r2SCAN run on MgZn₄S₃Te₂ in Imm2, No. 44, under uniaxial strain of -1% in the [100] direction finished: static dielectric constant ε_0 = 9
PET-OMat-S (machine-learned potential) run on Ag₃Cd in Pm-3m, No. 221 finished: E_f = -0.1 eV/atom
r2SCAN run on LuNbO4 in Cmcm finished: unit-cell parameter a = 6.075 Å, unit-cell parameter b = 8.924 Å, length of lattice vector c = 6.885 Å, calculated density = 5.906 g/cm3, mean NN distance = 1.900 Å
HSEsol run on TiZnAl in P-6m2, No. 187 finished: D(E) averaged from about 0.2 eV below to about 0.2 eV above E_F = 0.302 states/eV per atom, Fermi-surface average of v_F = 4.986 10⁵ m/s, Hill shear modulus = 94.94 GPa, Young's modulus (Voigt–Reuss–Hill average) = 227.3 GPa, elastic modulus C11 = 249.1 GPa, elastic modulus C12 = 75.78 GPa
rev-vdW-DF2 run on HfAuAl in P-6m2, No. 187 finished: E_f = -0.6 eV/atom
PBEsol+DMFT run on ZrMoN in P31m, No. 157 finished: calculated band-gap energy = 0.0 eV
LDA run on ReSeS (rhenium selenide sulfide) in P2/m, No. 10 finished: D(E) averaged from about 0.4 eV below to about 0.4 eV above E_F = 0.363 states/eV per atom
evGW0@PBEsol run on ZnIn₂Se₄ (zinc indium selenide) in P-42m, No. 111, (001) biaxial strain, ε = -1% finished: calculated min. direct gap = 1.829 eV; vs measured: unstrained ZnIn2Se4 (phase not stated): smallest direct gap = 2.0 eV
optB88-vdW run on CaLaPd2As2 in P-3m1 finished: D(E) averaged from about 0.2 eV below to about 0.2 eV above E_F = 0.351 states/eV per atom
PBEsol run on MgBeZn2O4 in I-42m finished: E_f = -2.1 eV/atom
rev-vdW-DF2 run on Ba₂SrCa₇Zn₂ in I4mm, No. 107 finished: calculated band-gap energy = 0.0 eV
r2SCAN run on alpha-strontium monoaluminate finished: E_f = -3.3 eV/atom; vs measured: formation enthalpy = -2340.5 kJ/mol, or -3.4654 eV/atom (298 K)
r2SCAN run on LaGaSe₂ in P2₁, No. 4, (001)-plane biaxial strain: +3%, cell clamped out of plane (remark: without LO-TO splitting) finished: highest Γ-point phonon frequency = 212 cm-1
HSE06 run on MoTe₃S₈ in R-3m, No. 166 finished: calculated band-gap energy = 0.0 eV
optB88-vdW run on SrCu₂P in I-4m2, No. 119 finished: D(E) averaged from about 0.2 eV below to about 0.2 eV above E_F = 0.506 states/eV per atom, Fermi-surface average of v_F = 3.742 10⁵ m/s
HSE06 run on TiCrRu5Ir in Amm2 finished: D(E) averaged from about 0.4 eV below to about 0.4 eV above E_F = 0.743 states/eV per atom, ω_max(Γ) of the simulation cell = 240.1 cm-1
r2SCAN run on Mg₂STe in R3m, No. 160 (remark: without LO-TO splitting) finished: highest Γ-point phonon frequency = 349 cm-1
PET-OMAD-S (machine-learned potential) run on MgY₂Al in Fm-3m, No. 225 (remark: without LO-TO splitting) finished: highest Γ-point phonon frequency = 236 cm-1
WC run on WZ indium monophosphide finished: calculated band-gap energy = 0.6 eV; vs measured: InP (P63mc): band gap = 1.42 eV (nanostructure, 300 K, photoluminescence)
PBEsol run on CsLuO2 in R-3m finished: electron effective mass m* = 0.43 m_e
r2SCAN run on Ga₅Al₂P₃Sb₄ in R3m, No. 160, at p = 3 GPa finished: atomic volume = 24 Å^3/atom
HISS run on PdAuAgIn₂ in P3m1, No. 156 finished: D(E) averaged from about 0.2 eV below to about 0.2 eV above E_F = 0.318 states/eV per atom
EAM (force field) run on MoWAu₁₀ in C2/m, No. 12 finished: atomic volume = 17 Å^3/atom
PBEsol run on MnReAl10 in Imm2 finished: E_f = -0.2 eV/atom
r²SCAN+D3(BJ)-ATM run on GaAl2As3 in Cmc21, on the lattice of GaAl2P3 finished: calculated min. direct gap = 1.932 eV
HSE06+BSE run on HfSiO₄ (hafnium(IV) silicate) in I4₁/amd, No. 141, at p = 5 GPa finished: exciton binding energy (lowest direct state) = 1.006 eV, lowest bright exciton energy = 6.294 eV, n(589 nm) with excitonic effects = 2.056
DSH run on LiAgSe in Cmme, No. 67, cell parameters taken from LiAgS finished: calculated min. direct gap = 3.677 eV
PBEsol0 run on BaO (baria) in P4₂/mnm, No. 136 finished: calculated band-gap energy = 3.5 eV; vs measured: BaO (rocksalt, Fm-3m): band gap = 4.0 eV
PBEsol run on BeCd3STe3 in R3m finished: lowest optical phonon frequency at Γ (imaginary shown as negative) = 24.70 cm-1
LDA run on CrSi2-type tantalum digermanide, at p = 20 GPa finished: atomic volume = 14 Å^3/atom; vs measured: TaGe2 (P6222) at ambient pressure: volume = 15.79 Å³/atom (diffraction)
HSE06 run on anti-rutile dititanium nitride, under uniaxial strain of +1.5% in the [110] direction (remark: without LO-TO splitting) finished: highest Γ-point phonon frequency = 661 cm-1
HSE06 run on BaS₃ (barium trisulfide) in Aea2, No. 41, under uniaxial strain of +2.4% in the [010] direction finished: calculated band-gap energy = 2.2 eV; vs measured: BaS3 (P-421m): band gap = 2.51 eV (nanostructure, diffuse reflectance)